First-principles data

[HSE] LiSbO2 (No. 15): computed bandgap = 2.93 eV
[r²SCAN+rVV10] ScPt2In (Fm-3m): E_surf for the lowest-energy termination of the most easily formed face = 1.37 J/m²
[r²SCAN] Ti3NbC2 (No. 166), dilute As solute: solution energy of As on the C site = -0.43 eV, C-site substitutional solution enthalpy of As at solute saturation = 2.47 eV, misfit volume of substitutional arsenic on the carbon sublattice = 10.2 Å³
[r²SCAN] Cd2Zn2TeSe3 (No. 5): atomic volume = 27.0 Å³/atom
[r²SCAN] Y3Mg2Pd3(11-20) surface (No. 193): WF = 3.21 eV
[r²SCAN] Sc2InSe4(001) surface (No. 63): E_ad (intact H2, r2SCAN) = -0.13 eV
[r²SCAN] GaSnO(BO3) (No. 62): total magnetic moment per atom = 0.00 Bohr magnetons per atom
[r²SCAN] Y3Rh2In3(21-30) surface (No. 189): E_surf = 1.20 J/m²
[r²SCAN] MnFe3Al4(113) surface (No. 123): E_surf = 2.05 J/m²
[r²SCAN+U] NiTa2O6 (P42/mnm), neutral O vacancy: change in net spin moment caused by a single vacancy = 0.00 Bohr magnetons
[r²SCAN] RuIn2 (Fm-3m), (110) surface: E_surf = 1.13 J/m²
[r²SCAN] Ba2CdO3 (Immm): formation energy = -2.23 eV/atom
[HSE] antifluorite Rb2O (Fm-3m): computed smallest valence-to-conduction band separation at the same k-point = 3.30 eV, computed band gap including spin-orbit coupling = 2.64 eV, crystal density = 4.00 g/cc, energy above the convex hull of competing phases = -78 meV per atom [measured: density 4 g/cm³]
[r²SCAN] ZnPtF6 (No. 148): formation energy = -1.96 eV/atom
[r²SCAN+rVV10] Rb3AuSn4 (No. 59): crystal density = 5.03 g/cc, energy above the convex hull of competing phases = -29 meV per atom, crystal binding energy relative to isolated atoms = 2.90 eV/atom
[r²SCAN] Ta8Nb3W2 (P-1), (001) surface: WF = 3.62 eV
[r²SCAN] Sn7Ge16TaO48 (C2), (021) surface: E_surf = 0.89 J/m²
[HSE] Ag3Ge5P6 (I-43m): computed smallest valence-to-conduction band separation at the same k-point = 0.94 eV, computed band gap including spin-orbit coupling = 0.90 eV, crystal density = 5.21 g/cc, energy above the convex hull of competing phases = -15 meV per atom [measured: band gap 0.76 eV (single crystal, p-type)]
[BEEF-vdW, on RPBE's structures] Mo2Ni3Si (P63/mmc), (11-20) surface: BEEF-vdW adsorption energy of OH = -1.17 eV, BEEF-vdW chlorine adsorption energy E_ads = -2.00 eV, BEEF-vdW adsorption energy difference E_ads(Cl) − E_ads(OH) = -0.83 eV
[HSEsol] In3AsTe3 (Cm): formation energy = -0.38 eV/atom
[r²SCAN+rVV10] Sr3Ag4Sn4 (No. 71): crystal density = 6.83 g/cc, crystal binding energy relative to isolated atoms = 3.41 eV/atom, D(E_F) = 0.528 per eV per atom
[GGA-PBEsol] LaNiBiO (No. 129): atomic volume = 19.4 Å³/atom
[HSE] orthorhombic ZnGeN2: computed smallest valence-to-conduction band separation at the same k-point = 3.28 eV, computed band gap including spin-orbit coupling = 3.28 eV, crystal density = 6.06 g/cc, energy above the convex hull of competing phases = -201 meV per atom [measured: band gap 3.4 eV (beta-NaFeO2-type orthorhombic, powder, UV-vis diffuse reflectance), band gap 3.3 eV (orthorhombic, direct)]
[the study of a defect (r²SCAN, against HSE06's band edges)] AgHg2GaS4 (I-42m), interstitial Na: energy of formation of the defect with the Fermi energy at the gap centre, in the growth limit that favours it = 0.50 eV, formation energy of the interstitial with the Fermi level at midgap, referenced to the pure element = -1.50 eV